{"formula": "MoNb₇", "sg": "P4/mmm, No. 123", "case": "Mo_Nb⁰ (site 2 of 4), 32-atom cell, Nb-rich", "xc": "mBEEF", "remark": "doubtful: it includes the strain energy of another functional's geometry", "energy of formation [eV]": 0.11}
{"formula": "GaRu₄Y₅", "sg": "P4/mmm, No. 123", "xc": "DFT-r2SCAN", "lattice constant a [Å]": 3.429, "c lattice constant [Å]": 17.20, "volumetric mass density [g/cm³]": 7.545, "average nearest-neighbour interatomic distance [Å]": 2.938, "shortest interatomic distance d_min [Å]": 2.899}
{"formula": "TbBa₂SbO₆", "sg": "Fm3̄m, No. 225", "xc": "DFT-HSE06", "net magnetic moment μ [Bohr magnetons per atom]": 0.60}
{"formula": "Pd₄La₂Ge₃As", "sg": "P4mm, No. 99", "case": "V_Pd⁰ (next to 2 As and 2 Ge), 30-atom cell", "xc": "DFT-r2SCAN", "density of states N(E) averaged over approximately EF ± 0.4 eV [states/eV per atom]": 0.489}
{"formula": "Al₇Ag₃", "sg": "C2/m, No. 12", "xc": "PET-OMAD-S (machine-learned potential)", "remark": "without LO-TO splitting", "ω_max(Γ) [1/cm]": 309}
{"formula": "1T-TiSe₂", "sg": "P3̄m1, No. 164", "case": "As_Ti, 1 in 9", "xc": "DFT (LDA)", "remark": "doubtful: it includes the strain energy of another functional's geometry", "substitution energy E_sub [eV]": 3.54}
{"formula": "Zn₂Ag₈Sc(110) slab", "sg": "C2/m, No. 12", "case": "7.9 Å film", "xc": "DFT (LDA)", "vacuum work function [eV]": 4.39}
{"formula": "Ru₄YLa", "sg": "F4̄3m, No. 216", "case": "V_Y⁰, 24-atom cell", "xc": "optPBE-vdW", "density of states N(E) averaged over approximately EF ± 0.4 eV [states/eV per atom]": 1.301}
{"formula": "La5Cu2Bi", "sg": "I4/mcm", "case": "Pb substituting for Bi, 1 in 4", "xc": "r²SCAN+rVV10", "substitution energy E_sub [eV]": 0.65}
{"formula": "cubic perovskite FeCsF₃", "xc": "r²SCAN+rVV10", "spin polarization P close to the Fermi level [%]": -100, "maximum spin magnetic moment on a single atom [Bohr magnetons]": 3.636}
{"formula": "RhV₃Hf₂", "sg": "R3̄m, No. 166", "case": "Rh_Hf⁰, 24-atom cell, from the pure elements", "xc": "optB88-vdW", "remark": "doubtful: it includes the strain energy of another functional's geometry", "energy of formation [eV]": 0.61}
{"formula": "Ni₅Si", "case": "(010) slab, about 11 Å thick, with Pt for the outermost Ni", "xc": "HSE12s", "remark": "doubtful", "vacuum work function [eV]": 4.82}
{"formula": "CoFe₆Ge", "sg": "R3̄m, No. 166", "case": "V_Co⁰, 32-atom cell", "xc": "DFT-r2SCAN", "density of states N(E) averaged over approximately EF ± 0.4 eV [states/eV per atom]": 0.504, "spin polarization P close to the Fermi level [%]": -30.04, "total spin magnetic moment of the cell [Bohr magnetons]": 69.01, "maximum spin magnetic moment on a single atom [Bohr magnetons]": 3.012}
{"formula": "Ag₄BaAs₂", "sg": "P4₂/mnm, No. 136", "case": "Si_As, 1 in 8", "xc": "DFT-PBEsol", "substitution energy E_sub [eV]": 0.70}
{"formula": "ZnBeSe₂(010) slab", "sg": "Pmc2₁, No. 26", "case": "6.6 Å film", "xc": "DFT-r2SCAN", "electron affinity χ [eV]": 2.92}
{"formula": "Sb₂SeTe₂", "sg": "P1̄, No. 2", "case": "2D slab, 2 layers", "xc": "r²SCAN+D3(BJ)", "VBM depth below vacuum [eV]": 5.00}
{"formula": "Zr6NO", "sg": "P-31c", "case": "F substituting for O, 1 in 4", "xc": "DFT-HSE06", "density of states N(E) averaged over approximately EF ± 0.4 eV [states/eV per atom]": 0.440}
{"formula": "BiSc₂S(112̄0) slab", "sg": "R3̄m, No. 166", "case": "3.8 Å film", "xc": "DFT-HSE06", "density of states N(E) averaged over approximately EF ± 0.2 eV [states/eV per atom]": 0.437}
{"formula": "CaZnSi", "sg": "P63/mmc", "case": "Ni substituting for Zn, 1 in 8", "xc": "DFT (LDA)", "density of states N(E) averaged over approximately EF ± 0.4 eV [states/eV per atom]": 0.367}
{"formula": "hexagonal YH₃O₃", "xc": "DFT (LDA)", "volume [Å³ per atom]": 8.0, "lab value": "volume = 8.59 Å³/atom (diffraction)"}
{"formula": "Ta2Pd3", "sg": "I4/mmm", "xc": "r²SCAN+SOC", "density of states N(E) averaged over approximately EF ± 0.4 eV [states/eV per atom]": 0.658}
{"formula": "Au₂CaSi₂(100) slab", "sg": "I4/mmm, No. 139", "case": "6.5 Å film", "xc": "r²SCAN+SOC", "vacuum work function [eV]": 4.18}
{"formula": "Pd3Se", "sg": "Cmcm", "xc": "DFT-HSE06", "remark": "doubtful: it includes the strain energy of another functional's geometry", "formation energy [eV per atom]": -0.35}
{"formula": "AlB₃P₃As", "sg": "Pm, No. 6", "case": "Te_As, 1 in 8", "xc": "optB88-vdW", "calculated largest Eg near the Fermi energy [eV]": 0.378, "calculated E_LUMO − E_HOMO [eV]": 0.000}